DFT-HSE06 gives Na2TiO3 (C2/m) a low-frequency dielectric constant of 52.2.
r²SCAN+rVV10 gives Rb2ZnTe2 (Pmmn) a low-frequency dielectric constant of 7.5.
r²SCAN+D4 gives Ta2O3BrCl3 (C2/m) a low-frequency dielectric constant of 23.6.
DFT-r2SCAN gives LaSeF (P6_3/mmc) a low-frequency dielectric constant of 18.7.
DFT-r2SCAN gives CaSiN2 (Pbca) a low-frequency dielectric constant of 14.8.
DFT-r2SCAN predicts that RbIO3 (R3m) has a low-frequency dielectric constant of 7.5.
DFT-r2SCAN gives Mg3Al2Si6O18 (Cccm) a low-frequency dielectric constant of 4.7.
r²SCAN+rVV10 gives LaBr4O2(ClO2) (Pc) a low-frequency dielectric constant of 14.8.
r²SCAN+rVV10 predicts that TlGeSbTe3 (P3m1) has a low-frequency dielectric constant of 205.4.
r²SCAN+rVV10 gives Li2GeTe2 (Pmn2_1) a low-frequency dielectric constant of 48.8.
DFT-HSE06 gives delafossite CuGaO2 (R-3m) a low-frequency dielectric constant of 9.2.
r²SCAN+rVV10 predicts that Bi2SnTe4 (R-3m) has a low-frequency dielectric constant of 122.0.
r²SCAN+rVV10 predicts that Ga2S3 (R3m) has a low-frequency dielectric constant of 12.0. In experiments on Ga2S3 (γ, F-43m), the static permittivity is 7.5 (298 K, infrared reflectivity).
DFT-r2SCAN predicts that Pb3TiO6 (R3) has a low-frequency dielectric constant of 20.9.
DFT-r2SCAN gives BaY2O4 (Pnma) a low-frequency dielectric constant of 17.9.
DFT-r2SCAN predicts that ordered Na0.5Li1.5SO4 (P-3) has a low-frequency dielectric constant of 12.0.
DFT-r2SCAN predicts that betaII-Li3VO4 has a low-frequency dielectric constant of 6.5. As measured, it has a static permittivity of 6.65 (powder, microwave dielectric measurement).
r²SCAN+rVV10 predicts that KSnAs (P6_3mc) has a low-frequency dielectric constant of 11.1.
DFT-r2SCAN predicts that InAlTe3 (Cc) has a low-frequency dielectric constant of 11.2.
DFT-PBEsol predicts that RbBO2 (Fd-3m) has a low-frequency dielectric constant of 13.7.
r²SCAN+rVV10 predicts that LaScS3 (Pnma) has a low-frequency dielectric constant of 21.0.
r²SCAN+rVV10 gives Mo4O11Br2 (C2) a low-frequency dielectric constant of 11.3.
r²SCAN+rVV10 predicts that zinc-blende MgSe has a low-frequency dielectric constant of 6.6.
r²SCAN+rVV10 gives CaGeP2S6 (P2_1) a low-frequency dielectric constant of 18.1.